{"compound": "Tl4SiS4", "space_group": "Cc", "method": "DFT-r2SCAN", "calculated band gap [eV]": 2.21, "lab value": "Tl4SiS4 (phase not stated): band gap 2.2 eV"}
{"compound": "franklinite (zinc ferrite)", "method": "DFT-r2SCAN", "largest atomic moment [μB]": 3.90, "magnetisation [T]": 0.00, "lead of parallel spins over the best other order [meV per magnetic atom]": -34, "lab value": "ordered moment 3 μB (single crystal, for Fe, 6 K, single-crystal neutron diffraction); ZnFe2O4 (spinel, Fd-3m): saturation magnetisation 0.088 T (film, nanostructure, sputtered, annealed 500 C in air, nanocrystalline, residual cation disorder, field in plane)"}
{"compound": "Ba3MoN4", "space_group": "Pbca", "method": "B3LYP", "calculated least direct gap [eV]": 3.17, "density [g/cm³]": 5.17, "energy above competing phases [meV/atom]": -73}
{"compound": "Y12Al3O5", "space_group": "Ia-3d", "method": "DFT-r2SCAN", "shear modulus [GPa]": 38.4, "Young's modulus [GPa]": 98}
{"compound": "PrVO3", "space_group": "Pnma", "method": "DFT-r2SCAN", "remark": "4f moments left out", "largest atomic moment [μB]": 1.43, "magnetisation [T]": 0.00}
{"compound": "LaMn6Ge6", "space_group": "Cmmm", "method": "r2SCAN+DMFT at 600 K with a fixed double counting, paramagnetic", "paramagnet's gap by DMFT [eV]": 0.0, "largest instantaneous local moment along one axis by DMFT [μB]": 3.14, "paramagnet's largest lasting local moment along one axis by DMFT [μB]": 2.75}
{"compound": "Ti6CN", "space_group": "P-31c", "method": "DFT-r2SCAN", "shear modulus [GPa]": 50, "Young's modulus [GPa]": 136}
{"compound": "cesium perbromate", "space_group": "I41/amd", "method": "r2SCAN+rVV10", "density [g/cm³]": 3.95, "energy above competing phases [meV/atom]": 244, "cohesive energy [eV/atom]": 2.76}
{"compound": "MnRuAl2", "space_group": "P4/mmm", "method": "PBEsol+DMFT at 600 K with a fixed double counting, paramagnetic", "paramagnet's gap by DMFT [eV]": 0.0, "largest instantaneous local moment along one axis by DMFT [μB]": 2.94, "paramagnet's largest lasting local moment along one axis by DMFT [μB]": 2.58}
{"compound": "tricalcium aluminate", "space_group": "I4/mmm", "method": "derived from diffusion Monte Carlo on cohesion (with LDA's fixed nodes) and from the RPA on formation and cohesion (on r2SCAN's orbitals)", "shortfall of the RPA's cohesive energy [eV per atom]": 0.27}
{"compound": "Sr2(CN2)Cl2", "space_group": "C2/m", "method": "DFT-r2SCAN", "shear modulus [GPa]": 19, "Young's modulus [GPa]": 50}
{"compound": "ZnAl4As4Se", "space_group": "R3m", "method": "DFT-HSE06", "calculated band gap [eV]": 2.12}
{"compound": "Ti5Te8", "space_group": "C2/m", "method": "PBEsol+DMFT at 600 K with a fixed double counting, paramagnetic", "paramagnet's gap by DMFT [eV]": 0.0, "mass enhancement by DMFT": 1.42, "electronic heat capacity coefficient γ by DMFT, per formula unit [mJ/(mol K²)]": 41.5, "largest instantaneous local moment along one axis by DMFT [μB]": 1.64, "paramagnet's largest lasting local moment along one axis by DMFT [μB]": 0.44}
{"compound": "V3Co20B6", "space_group": "Fm-3m", "method": "DFT-r2SCAN", "calculated band gap [eV]": 0.00}
{"compound": "CdGaAlTe4", "space_group": "I-4", "method": "DFT-r2SCAN", "formation energy [eV/atom]": -0.53}
{"compound": "titanium dioxide", "space_group": "P-31m", "method": "r2SCAN+U", "magnetic moment [μB/atom]": 0.00}